{"formula": "Fe2O6U", "sg": "No. 162", "xc": "hybrid DFT (HSE06)", "theoretical bandgap energy [eV]": 3.04}
{"formula": "vanadium", "sg": "No. 213", "case": "NSP calculation", "xc": "DFT (r2SCAN)", "theoretical bandgap energy [eV]": 0.00, "experiment": "V (Im-3m): band gap = 0 eV (a metal, no gap)"}
{"formula": "SnPO3Cl3", "sg": "P-1", "xc": "hybrid DFT (HSE06)", "theoretical bandgap energy [eV]": 4.79}
{"formula": "BiPa2S6", "sg": "C2/m", "xc": "hybrid DFT (HSE06)", "theoretical bandgap energy [eV]": 0.00}
{"formula": "defect chalcopyrite Al2HgSe4", "xc": "hybrid DFT (HSE06)", "theoretical bandgap energy [eV]": 2.41}
{"formula": "Ag22Cd14S9Zn8", "sg": "No. 38", "xc": "hybrid DFT (HSE06)", "theoretical bandgap energy [eV]": 0.00}
{"formula": "Fe4MgO7", "sg": "No. 15", "xc": "hybrid DFT (HSE06)", "theoretical bandgap energy [eV]": 4.02}
{"formula": "ZnGe2(NH3)2(CH3)2SeS3", "sg": "No. 1", "xc": "GW (G0W0 from r2SCAN)", "theoretical bandgap energy [eV]": 5.02}